- Nb3Mo5 in #12: DFT (PBEsol) density 9.840 g/cm³, mean distance to the nearest neighbour 2.720 Å, lattice constant a 10.53 Å, lattice constant b 8.919 Å, lattice constant c 2.767 Å, β of the conventional cell 99.89 °
- cubic perovskite PbMoO3: DFT (PBEsol) density 9.284 g/cm³, mean distance to the nearest neighbour 2.152 Å, lattice constant a 3.975 Å, mean distance from the Mo site to its 6 nearest neighbours 1.988 Å [expt.: a = 3.999 Å (neutron powder diffraction at room temperature)]
- CuFeRh2F12 in #2: DFT (PBE) density 4.456 g/cm³, mean distance to the nearest neighbour 1.956 Å, lattice constant a 5.118 Å, lattice constant b 5.426 Å, lattice constant c 8.848 Å, mean distance from the Rh site to its 6 nearest neighbours 1.966 Å
- TiWO5 in #38: DFT (PBEsol) density 5.744 g/cm³, mean distance to the nearest neighbour 1.877 Å, lattice constant a 3.753 Å, lattice constant b 3.790 Å, lattice constant c 12.67 Å, mean distance from the Ti site to its 5 nearest neighbours 1.932 Å
- ordered CdS0.75Te0.25 in #156: DFT (PBEsol) density 5.184 g/cm³, mean distance to the nearest neighbour 2.556 Å, lattice constant a 4.234 Å, lattice constant c 13.89 Å, mean distance from the Cd site to its 4 nearest neighbours 2.602 Å
- germanium carbide in #194, initially NiAs-type: r2SCAN+D3(BJ) density 6.790 g/cm³, mean distance to the nearest neighbour 2.180 Å, lattice constant a 3.043 Å, lattice constant c 5.164 Å, shortest distance from Ge to another atom 2.180 Å
- ordered In0.75Al0.25N in #156: DFT (PBE) density 6.072 g/cm³, mean distance to the nearest neighbour 2.068 Å, lattice constant a 3.457 Å, lattice constant c 11.29 Å, mean distance from the Al site to its 4 nearest neighbours 2.017 Å
- hexagonal cadmium(II) telluride, Cmc2₁ starting structure: r2SCAN meta-GGA density 5.647 g/cm³, mean distance to the nearest neighbour 2.839 Å, lattice constant a 4.632 Å, lattice constant c 7.597 Å, shortest distance from Cd to another atom 2.839 Å [expt.: density = 5.9 g/cm³ (wurtzite, 300 K), a = 4.57, c = 7.47 Å]
- Ba2TiTaO6 in #123: r2SCAN meta-GGA density 7.466 g/cm³, mean distance to the nearest neighbour 2.173 Å, lattice constant a 4.051 Å, lattice constant c 8.127 Å, mean distance from the Ba site to its 12 nearest neighbours 2.869 Å
- Al2Cd in I4/mmm: DFT (PBE) density 4.869 g/cm³, mean distance to the nearest neighbour 2.891 Å, lattice constant a 3.035 Å, lattice constant c 12.32 Å, mean distance from the Cd site to its 12 nearest neighbours 3.044 Å
- body-centered cubic elemental lithium: DFT (PBEsol) density 0.567 g/cm³, mean distance to the nearest neighbour 2.978 Å, lattice constant a 3.439 Å, mean distance from the Li site to its 8 nearest neighbours 2.978 Å [expt.: density = 0.534 g/cm³ (specific gravity), a = 3.5 Å (bcc, 298 K)]
- In3Ga2Sb3As2 in Imm2: DFT (PBEsol) density 5.618 g/cm³, mean distance to the nearest neighbour 2.641 Å, lattice constant a 4.368 Å, lattice constant b 4.380 Å, lattice constant c 30.87 Å, mean distance from the Sb site to its 4 nearest neighbours 2.716 Å
- PtS2 in P-3m1: PBE+D3(BJ) density 8.336 g/cm³, mean distance to the nearest neighbour 2.396 Å, lattice constant a 3.584 Å, lattice constant c 4.641 Å, mean distance from the S site to its 3 nearest neighbours 2.396 Å [expt.: density = 7.66 g/cm³ (hexagonal, powder), a = 3.543, c = 5.039 Å (Cd(OH)2 type, 293 K, X-ray powder diffraction)]
- trisilver arsenate in #218: DFT (PBE) density 6.370 g/cm³, mean distance to the nearest neighbour 1.981 Å, lattice constant a 6.224 Å [expt.: density = 6.657 g/cm³ (298 K), a = 6.132 Å (H2_1, 90 K, diffraction)]
- AlBSb2 in R3m: r2SCAN meta-GGA density 4.901 g/cm³, mean distance to the nearest neighbour 2.398 Å, lattice constant a 4.032 Å, lattice constant c 20.30 Å, mean distance from the Al site to its 4 nearest neighbours 2.596 Å
- Cu3GeO4 in #8: rev-vdW-DF2 density 6.045 g/cm³, mean distance to the nearest neighbour 1.935 Å, lattice constant a 5.424 Å, lattice constant b 3.906 Å, lattice constant c 8.904 Å, β of the conventional cell 107.6 °